{"formula": "CdCaO2 (cadmium calcium oxide)", "sg": "P-4m2", "xc": "GGA-PBEsol", "lowest optical phonon frequency at Γ (imaginary shown as negative) [1/cm]": 129.8}
{"formula": "intermetallic Co2Pd2Ni", "sg": "R3m", "xc": "PET-OMat-S (machine-learned potential)", "lowest optical phonon frequency at Γ (imaginary shown as negative) [1/cm]": 66.41}
{"formula": "W2Mo2S5Se3", "sg": "P3m1", "case": "(0001) in-plane biaxial strain of +1.2%", "xc": "rVV10", "lowest optical phonon frequency at Γ (imaginary shown as negative) [1/cm]": 16.40}
{"formula": "LaYAl2O6 (lanthanum yttrium aluminum oxide)", "sg": "R32", "case": "(0001) in-plane biaxial strain of +2.4%", "xc": "GGA-PBEsol", "lowest optical phonon frequency at Γ (imaginary shown as negative) [1/cm]": -70.91, "mean high-frequency relative permittivity": 4.509, "n_avg (long-wavelength limit, mean over directions)": 2.123, "Δn (ne − no)": -0.047}
{"formula": "intermetallic TiNbRu2", "sg": "Pmma", "xc": "MACE-MPA-0 (machine-learned potential)", "lowest optical phonon frequency at Γ (imaginary shown as negative) [1/cm]": 38.70}
{"formula": "CdZn6O7", "sg": "Imm2", "xc": "MACE-MPA-0 (machine-learned potential)", "lowest optical phonon frequency at Γ (imaginary shown as negative) [1/cm]": 47.08}
{"formula": "alpha-cesium chloride", "sg": "Pm-3m", "case": "(111) in-plane biaxial strain of +0.75%", "xc": "GGA-PBE", "lowest optical phonon frequency at Γ (imaginary shown as negative) [1/cm]": 70.25, "mean high-frequency relative permittivity": 2.738, "experiment": "unstrained CsCl (Pm-3m): electronic permittivity = 2.6 (square of refractive index)"}
{"formula": "w-boron nitride", "sg": "P63mc", "case": "ε_biax = +3% in the (0001) plane, all other strains zero", "xc": "GGA-PBE", "lowest optical phonon frequency at Γ (imaginary shown as negative) [1/cm]": 469.2, "mean high-frequency relative permittivity": 4.613, "experiment": "unstrained BN (F-43m): electronic permittivity = 4.5"}
{"formula": "β-H2CdO2", "case": "(0001) in-plane biaxial strain of -2.4%", "xc": "PBE+D3(BJ)", "lowest optical phonon frequency at Γ (imaginary shown as negative) [1/cm]": 242.8, "mean high-frequency relative permittivity": 3.509, "n_avg (long-wavelength limit, mean over directions)": 1.873, "Δn (ne − no)": -0.174, "experiment": "unstrained H2CdO2 (P-3m1): refractive index = 1.802 (at 589 nm, middle principal value)"}
{"formula": "titanium dioxide", "sg": "P42/nmc", "xc": "PBE+U", "lowest optical phonon frequency at Γ (imaginary shown as negative) [1/cm]": -86.72}
{"formula": "BaCaMn2O6", "sg": "P4/mmm", "xc": "PET-OMat-S (machine-learned potential)", "remark": "not the ground state", "lowest optical phonon frequency at Γ (imaginary shown as negative) [1/cm]": -104.4}
{"formula": "TiCoGeSi3", "sg": "C2", "xc": "SevenNet-l3i5 (machine-learned potential)", "lowest optical phonon frequency at Γ (imaginary shown as negative) [1/cm]": 50.19}